Simulation summary

[r²SCAN] beta-cadmium tellurite: formation enthalpy = -1.24 eV/atom [measured: CdTeO3 (phase not stated): formation enthalpy = -645.6 kJ/mol (crystalline)]
[BLYP] 3R-silver indium oxide: formation enthalpy = -1.09 eV/atom
[HSE06] aragonite calcium carbonate (No. 62): formation enthalpy = -2.33 eV/atom [measured: formation enthalpy = -1207.1 kJ/mol, or -2.5022 eV/atom (aragonite, 298 K)]
[r²SCAN, corrected for spin-orbit coupling] shandite-type Sn2Co3S2: formation enthalpy = -0.28 eV/atom
[HSE06] potassium nonahydridorhenate(VII) (No. 189): formation enthalpy = -0.31 eV/atom
[optB88-vdW] half-Heusler SnPtHf: formation enthalpy = -0.96 eV/atom
[PBE+D3] CdI2-type titanium(II) chloride: formation enthalpy = -1.54 eV/atom [measured: formation enthalpy = -513.8 kJ/mol, or -1.775 eV/atom (298 K)]
[PET-MAD (a learned potential that was trained on r²SCAN), at its own relaxed structure and not DFT's] A15 AuZr3: formation enthalpy = -0.37 eV/atom
[rVV10] barium yttrium indium telluride (Ba2YInTe5) (No. 36): formation enthalpy = -1.31 eV/atom
[RPBE] Sn2ZnSr2OS6 (No. 113): formation enthalpy = -1.17 eV/atom
[LDA] YCo3B2 (P6/mmm): formation enthalpy = -0.60 eV/atom
[MS2] Cu12Sb4S13 (No. 217): formation enthalpy = -0.16 eV/atom [measured: formation enthalpy = -929.8 kJ/mol (powder, 298 K, EMF with a Cu+ solid electrolyte)]
[RPBE] FeB-type manganese monoboride: formation enthalpy = -0.49 eV/atom [measured: formation enthalpy = -75.3 kJ/mol (298 K)]
[PBEsol] TlGaTe2 (I4/mcm): formation enthalpy = -0.33 eV/atom
[BEEF-vdW] half-Heusler lithium zinc nitride: formation enthalpy = -0.24 eV/atom [measured: formation enthalpy = -137 kJ/mol (powder, high-temperature oxide melt drop solution calorimetry)]
[HSEsol] stibnite antimony(III) sulfide (No. 62): formation enthalpy = -0.28 eV/atom [measured: formation enthalpy = -36 kcal/mol (298 K)]